Computed values

Cu1 Pb2 Zr1 [P4/nmm, #129] by PET-OMat-S (machine-learned potential) -> volume 22.1 Å³/atom
Cu1 Fe2 Li1 O6 [R32, #155] by AM05 (remark: not the ground state) -> volume 8.8 Å³/atom
CaSrNb2O6 [P4/mmm] by DFT-PBEsol -> volume 12.8 Å³/atom
Cd2 S1 Se1 [R3m, #160] by PBE+D3(BJ) -> volume 26.9 Å³/atom
Ba1 O6 Pb1 Sn1 Ti1 [F-43m, #216], uniaxially strained by -1.2% along [001] by PET-OMAD-S (machine-learned potential) -> volume 12.9 Å³/atom
β-LiAg [Pm-3m, #221] by PBE+D3(BJ) -> volume 14.7 Å³/atom [experiment: volume 15.90 Å³/atom (diffraction)]
TeMoO6 [P4/mmm] by PBEsol+U -> volume 13.5 Å³/atom
Hf3 O8 Zr1 [P1, #1] by SevenNet-l3i5+D3(BJ) (machine-learned potential) -> volume 11.6 Å³/atom